C4H8N10O4 (P21/c): calculated and measured properties

Volume
- calculated, r2SCAN+rVV10: 9.3 Å³/atom
- expt.: 10.07 Å³/atom (296 K, diffraction)